Experimentally, unstrained NiCl2 (R-3m) has a volume of 20.31 Å³/atom (diffraction).
Q: What does vdW-DF-C09 give for CdCl2-type NiCl2 in R-3m (-1% biaxial strain in the (0001) plane)?
A: The volume is 18.5 A^3/atom.

As measured, CoS2 (Pa-3) has a volume of 14.16 Å³/atom (295 K, diffraction).
Q: What does PBEsol give for pyrite CoS2 (spins alternating (001) planes)?
A: The volume is 13.0 A^3/atom.

As measured, unstrained KNiO9P3 (R3) has a volume of 14.58 Å³/atom (diffraction).
Q: What does CHGNet 0.3.0 (machine-learned potential) give for KNiO9P3 in R3 (+0.75% biaxial strain in the (11-20) plane)?
A: The volume is 15.3 A^3/atom.

Q: What does PET-OMAD-S (machine-learned potential) give for NbO5V in Cm?
A: The volume is 13.0 A^3/atom.